Computed values

Compound	Space group	Theory	Result	measured
Mn2(BO3)(CO3)	P-1	r²SCAN	energy of formation -2.01 eV per atom	-
LiTaIrAl	No. 216	PBE	net moment 0.00 μB per atom	-
CsCdBr₃	No. 194	HSE06	calculated least direct gap 4.17 eV; density 4.38 g/cm³; energy above competing phases -5 meV/atom	optical gap 4.1 eV (experimental value quoted from earlier work), density 4.77 g/cm³ (hexagonal)
LiNiCuGe	F-43m	r²SCAN	density 7.17 g/cm³; energy above competing phases 39 meV/atom; cohesive energy 3.73 eV/atom; states at Fermi level 0.39 per eV per atom	-
CsBaPt₂As₂	No. 187	r²SCAN	largest atomic moment 0.08 μB; magnetisation 0.03 T; size of the spin polarisation at Fermi level 13 %; lead of parallel spins over the best other order 0.9 meV per magnetic atom	-
RbBiO3	R-3	PBE	volume 19.3 Å³ per atom	-
KAg2I3	R3m	HSEsol	calculated least direct gap 1.44 eV; density 4.75 g/cm³; energy above competing phases 42 meV/atom	-
Hg₃F₂	No. 64	r²SCAN+D4	energy above competing phases 30 meV/atom	-